DFT results

At the DFT (LDA) level, cubic Al1 Mo1 Ni2 [Fm-3m] (remark: without LO-TO splitting) shows a top zone-centre optical mode of 314 cm⁻¹. According to PBE+D3(BJ), trigonal niobium disulfide [P-3m1] (remark: without LO-TO splitting) has a top zone-centre optical mode of 407 cm⁻¹. In experiments on NbS2 (3-layer polytype, R3m), the highest zone-centre phonon is 450 cm⁻¹ (Raman spectroscopy). At the DFT-PBE level, tetragonal Cd1 Mg1 S8 Zn6 [P-42m] (remark: without LO-TO splitting) shows a top zone-centre optical mode of 369 cm⁻¹. According to PET-OMat-S (machine-learned potential), tetragonal Ru2 Ta1 Ti1 [P4/mmm] (at the lattice parameters of TiWRu2) (remark: without LO-TO splitting) has a top zone-centre optical mode of 285 cm⁻¹. According to DFT-PBE, 4H-silicon carbide [P6_3mc] (biaxially strained by +2.4% in the (0001) plane) (remark: without LO-TO splitting) has a top zone-centre optical mode of 874 cm⁻¹. As measured, unstrained SiC (3-layer polytype, F-43m) has a highest zone-centre phonon of 795 cm⁻¹ (Raman). According to PET-MAD-S 1.6 (machine-learned potential), monoclinic Hg3 Mg1 S3 Se1 [Pm] (remark: without LO-TO splitting) has a top zone-centre optical mode of 330 cm⁻¹. According to DFT-PBEsol, orthorhombic Ga1 In1 N2 [Pmc2_1] (ε = +1.5% along [010], all other strain components zero) (remark: without LO-TO splitting) has a top zone-centre optical mode of 634 cm⁻¹. At the DFT-PBE level, tetragonal Bi2 Cd1 Si1 [P-4m2] (remark: without LO-TO splitting) shows a top zone-centre optical mode of 211 cm⁻¹.